Computed values

| formula | space group | system | lab value | theory | bulk modulus K [GPa] |
|---|---|---|---|---|---|
| La2CF | No. 166 | - | - | PET-MAD-S 1.6 (machine-learned potential) | 70 |
| SrPd2AsP | No. 107 | - | - | MACE-MPA-0 (machine-learned potential) | 82 |
| HfTiSiGe | No. 6 | - | - | PET-MAD-S 1.6 (machine-learned potential) | 130 |
| ordered Al0.5Ga0.5As | No. 156 | 1:1 superlattice | - | GFN1-xTB (tight binding) | 61 |
| SrGaSi | No. 53 | 2:2 superlattice | - | PET-OMat-S (machine-learned potential) | 48 |
| CoNiSi2Ge2 | No. 99 | 1:1 superlattice | - | PET-OMat-S (machine-learned potential) | 132 |
| ordered AlSb0.5As0.5 | No. 115 | 1:1 superlattice | - | PBE+D3(BJ) | 63 |
| InGaPAs | No. 115 | 2:2 superlattice | - | GGA-PBEsol | 68 |
| In2GaAlSb4 | No. 6 | - | - | PET-OMat-S (machine-learned potential) | 41 |
| CoPtGeSi | No. 99 | - | - | PET-OMat-S (machine-learned potential) | 173 |
| CoIrNi2Cu4 | Pc | 2 + 2 superlattice | - | PET-OMat-S (machine-learned potential) | 173 |
| ZB gallium(III) arsenide | - | - | bulk modulus = 75.4 GPa (single crystal, 298 K, from single-crystal elastic constants) | r²SCAN | 74 |
| V2NbCN2 | No. 38 | - | - | PET-MAD-S 1.6 (machine-learned potential) | 245 |
| Cs2CdPbF6 | Fm-3m | 1 + 1 superlattice | - | PET-MAD-S 1.6 (machine-learned potential) | 52 |
| ZrPtGe | No. 216 | - | - | GGA-PBEsol | 159 |
| MgCdHg2Te4 | No. 6 | 1:1 superlattice | - | SevenNet-0+D3(BJ) (machine-learned potential) | 39 |
| wurtzite aluminum arsenide | - | - | AlAs (zincblende, F-43m): bulk modulus = 77 GPa | GFN1-xTB (tight binding) | 67 |
| MgZnSnSiO6 | No. 146 | 1:1 superlattice | - | rigid-ion Morse (force field) | 213 |
| ordered Hg0.5Zn0.5S | No. 156 | - | - | PET-MAD-S 1.6+D3(BJ) (machine-learned potential) | 65 |
| Cd2Hg2Zn2Se3S3 | No. 6 | 1:1 superlattice | - | PET-OMat-S (machine-learned potential) | 50 |
| hafnium germanate (HfGeO4) | No. 65 | - | HfGeO4 (I41/a): bulk modulus = 242 GPa (high-pressure angle-dispersive powder X-ray diffraction) | SevenNet-l3i5 (machine-learned potential) | 210 |
| Nb2PSbS2 | No. 8 | - | - | PET-OMAD-S (machine-learned potential) | 85 |
| ordered TaGe0.25Si1.75 | No. 44 | - | - | SevenNet-l3i5 (machine-learned potential) | 239 |
| Zr2Sn2S4SeTe3 | No. 8 | 1:1 superlattice | - | SevenNet-0 (machine-learned potential) | 24 |
| SnPbSi2Ge4 | No. 156 | 1:1 superlattice | - | GFN1-xTB (tight binding) | 60 |
| In6N2P2SbAs | No. 156 | 1:1 superlattice | - | PET-OMat-S (machine-learned potential) | 58 |
| Mg2CdP2 | P-4m2 | - | - | MACE-MPA-0 (machine-learned potential) | 62 |
| CuAu-ordered In0.5Ga0.5Sb | - | 1:1 superlattice | - | AM05 | 44 |
| La2Te2BrCl | No. 14 | 2:2 superlattice | - | MACE-MPA-0 (machine-learned potential) | 56 |
| Y3SiGeF | No. 115 | 2:2 superlattice | - | PET-MAD-S 1.6 (machine-learned potential) | 69 |
| CuAu-ordered GaSb0.5As0.5 | - | 1:1 superlattice | - | GGA-PBEsol | 59 |
| BaAuBi | No. 194 | - | - | GGA-PBE | 39 |